{"compound": "RuIrCo", "space_group": "Imm2", "method": "DFT (PBE)", "cell volume per atom [Å³ per atom]": 13.0}
{"compound": "InGaTe3", "space_group": "Cm", "method": "PET-MAD-S 1.6 (machine-learned potential)", "remark": "doubtful: it relaxed to a cell whose proportions differ from the given one's by over 8%", "cell volume per atom [Å³ per atom]": 32.5}
{"compound": "ordered Hf0.25Zr0.75O2", "space_group": "Amm2", "system": "uniaxial [010] strain of +0.75%", "method": "CHGNet 0.3.0+D3(BJ) (machine-learned potential)", "cell volume per atom [Å³ per atom]": 11.4}
{"compound": "In3PAs2", "space_group": "P3m1", "system": "uniaxial [0001] strain of +1%", "method": "PET-OMat-S (machine-learned potential)", "cell volume per atom [Å³ per atom]": 28.7}
{"compound": "Na3In", "space_group": "I4/mmm", "system": "pressure: 6 GPa", "method": "PET-OMat-S (machine-learned potential)", "cell volume per atom [Å³ per atom]": 22.9}
{"compound": "RhCuSbAs", "space_group": "P3m1", "method": "DFT (PBE)", "cell volume per atom [Å³ per atom]": 18.7}
{"compound": "InGa2As3", "space_group": "Imm2", "system": "biaxial ε_∥ = +1%, (010) plane", "method": "MACE-MPA-0 (machine-learned potential)", "cell volume per atom [Å³ per atom]": 26.0}
{"compound": "ordered Ni2Ge0.5Si0.5", "space_group": "P-6m2", "method": "r2SCAN meta-GGA", "cell volume per atom [Å³ per atom]": 11.1}
{"compound": "Pb2BrI3", "space_group": "P3m1", "method": "PBE+D3(BJ)", "cell volume per atom [Å³ per atom]": 40.3}
{"compound": "Pb3NiTa2O9", "space_group": "Cm", "method": "PBE+U", "cell volume per atom [Å³ per atom]": 13.7}
{"compound": "RbAgF3", "space_group": "Pm-3m", "method": "DFT-LDA", "cell volume per atom [Å³ per atom]": 15.4, "experiment": "RbAgF3 (I4/mcm): volume 16.94 Å³/atom (diffraction)"}
{"compound": "ordered GaAs0.25P0.75", "space_group": "P-43m", "method": "GFN1-xTB (tight binding)", "cell volume per atom [Å³ per atom]": 22.8}